{"formula": "Ag2ZnPbS4", "sg": "I-4", "xc": "DFT (PBEsol)", "lowest optical phonon at the zone centre (negative if imaginary) [cm⁻¹]": 33.90, "mean lattice thermal conductivity at 300 K [W/(m K)]": 1.410, "lattice thermal conductivity across the c axis at 300 K [W/(m K)]": 1.439, "lattice thermal conductivity along the c axis at 300 K [W/(m K)]": 1.354, "mean lattice thermal conductivity at 300 K with a single isotope of each element [W/(m K)]": 1.414}
{"formula": "Cu1 Hf2 Rh1", "sg": "P4/mmm", "xc": "PET-OMat-S (machine-learned potential)", "energy of formation [eV per atom]": -0.48}
{"formula": "Cd3 Li1 O4 Rb1", "sg": "Cm", "xc": "DFT (PBEsol)", "elastic Debye temperature [K]": 283.1}
{"formula": "Ag1 Ga2 Pt2", "sg": "P-3m1", "xc": "DFT (PBEsol)", "volume [Å³ per atom]": 16.9}
{"formula": "F5 Li1 O1 Rb2 Zr1", "sg": "I4mm", "xc": "r²SCAN+D3(BJ)-ATM", "remark": "doubtful", "hole mass (harmonic mean over directions) [m_e]": 2.727}
{"formula": "AgHg2InTe4", "sg": "I-42m", "xc": "DFT (PBEsol)", "elastic constant C44 [GPa]": 20.46, "Poisson's ratio (Hill average)": 0.352, "longitudinal speed of sound in a polycrystal [km/s]": 2.988, "transverse speed of sound in a polycrystal [km/s]": 1.429, "elastic Debye temperature [K]": 148.0}
{"formula": "At3 K1 Na2", "sg": "P-3m1", "xc": "r2SCAN meta-GGA", "static permittivity": 6.9}
{"formula": "Al2 In2 N1 Sb3", "sg": "P3m1", "xc": "DFT (PBEsol)", "lowest optical phonon at the zone centre (negative if imaginary) [cm⁻¹]": 26.64}
{"formula": "Ge1 Ni1", "sg": "Pm-3m", "measured": "Ge1 Ni1 (Pnma): volume 13.40 Å³/atom (diffraction)", "xc": "PET-OMat-S (machine-learned potential)", "volume [Å³ per atom]": 13.1}
{"formula": "Li1 S8", "sg": "C2/m", "xc": "BEEF-vdW", "volume [Å³ per atom]": 22.6}
{"formula": "Ge2Pb5C", "sg": "Pmm2", "xc": "HISS", "remark": "doubtful: it relaxed to a cell whose proportions differ from the given one's by over 8%", "lowest optical phonon at the zone centre (negative if imaginary) [cm⁻¹]": 13.66}
{"formula": "Ba1 Ca1 Hf2 O6", "sg": "Imm2", "xc": "r2SCAN meta-GGA", "volume [Å³ per atom]": 13.7}